DFT results

According to PET-OMat-S (machine-learned potential), LaAgGa in P63/mmc (remark: without LO-TO splitting) has a top zone-centre optical mode of 156 cm-1. At the r²SCAN level, MnAuCoGe in F4̄3m (fixed MnRhCoGe cell) shows a mean nearest-neighbour (NN) spacing of 2.552 Å and an average of the 8 shortest interatomic distances from the Au site of 2.552 Å. According to rVV10, C5FeO5 in C2/c (at 8 GPa) has a volume of 12 Å³ per atom. Experiment gives C5FeO5 (C2/c) at ambient pressure a volume of 16.01 Å³/atom (diffraction). According to r²SCAN, Pt₇Ni₂ in P3̄1m (FM) has a net magnetization of 0.5 μ_B/atom. At the SCAN level, Al₆Sb₅As in Cm (remark: doubtful: it includes the strain energy of another functional's geometry) shows a heat of formation of -0.3 eV atom⁻¹. At the optPBE-vdW level, NbPtSTe₃ in P3m1 shows a near-Fermi-level density of states (DOS, window half-width ≈ 0.2 eV) of 0.768 states/eV per atom. At the r²SCAN level, NbCrMo₂C₂N₂ in P3̄m1 (+3% axial strain in the [112̄0] direction) shows an average transverse strain of -0.662 %. At the PBEsol level, BaB2O4 in R3c (+1% uniaxial strain along [0001]) shows a computed direct gap Eg,dir of 4.893 eV. According to LDA, gray As in R-3m has a volume of 20 Å³ per atom. Experiment gives it a volume of 21.33 Å³/atom (78 K, diffraction). According to r²SCAN, ZrSi₃CGe₃ in P3m1 has a near-Fermi-level density of states (DOS, window half-width ≈ 0.2 eV) of 0.057 states/eV per atom. At the PBEsol level, Be₂Zn₃Se₃Te₂ in Cm (remark: doubtful) shows a harmonic average of the effective mass of holes over crystal directions of 0.447 m_0. At the r²SCAN level, Ni₆CuAgGa₄ in I4/mmm shows a near-Fermi-level density of states (DOS, window half-width ≈ 0.4 eV) of 0.478 states/eV per atom. At the LAK level, Y2InGa2N5 in I4mm shows a computed bandgap of 1.1 eV. According to revTPSS, Pb₂HfNbSe₆ in P4/mmm has a near-Fermi-level density of states (DOS, window half-width ≈ 0.2 eV) of 0.419 states/eV per atom. At the MACE-MPA-0 (machine-learned potential) level, TaZn₃ in I4/mmm shows a volume of 15 Å³ per atom. According to r²SCAN, BaScCoO₆ in P312 (fixed BaScIrO₆ cell) has a mean nearest-neighbour (NN) spacing of 1.966 Å and an average of the 6 shortest interatomic distances from the Co site of 1.835 Å. At the rVV10 level, HfNbSe₃Te in P3m1 shows a ρ of 6.895 g cm⁻³, a mean nearest-neighbour (NN) spacing of 2.706 Å, a cell parameter a of 3.716 Å, a c lattice constant of 12.80 Å and an average of the 6 shortest interatomic distances from the Nb site of 2.755 Å. According to HSE06, Sr₂SnS₃ in C2/c has a heat of formation of -1.6 eV atom⁻¹. According to r²SCAN, ordered Ti₀.₂₅Zr₀.₇₅Rh in Pmmm (fixed TiZr₃Co₄ cell) has a computed bandgap of 0.0 eV. At the r²SCAN level, Hf2N2Se in P-3m1 shows a strong-absorption edge at α = 10 × 10⁴ cm⁻¹ of 3.024 eV, a power reflection coefficient at 589 nm of 27.47 %, an index of refraction at 589 nm of 3.203, a k (589 nm) of 0.001, an index of refraction at 193 nm of 2.480 and a k (193 nm) of 2.093. According to WC, CaGa₄O₇ in C2/c (+2.4% axial strain in the [100] direction) has a computed bandgap of 2.7 eV. At the GW (G0W0@PBE) level, SnGeO4 in Cmmm shows a computed bandgap of 2.8 eV. At the PET-OMAD-S (machine-learned potential) level, ScAuGa in C2/m shows a lowest optical-branch frequency at the BZ center (negative for an imaginary mode) of 65.20 cm-1. At the PBEsol level, TiWPt₂Si₂ in P2₁/m shows a volume of 14 Å³ per atom.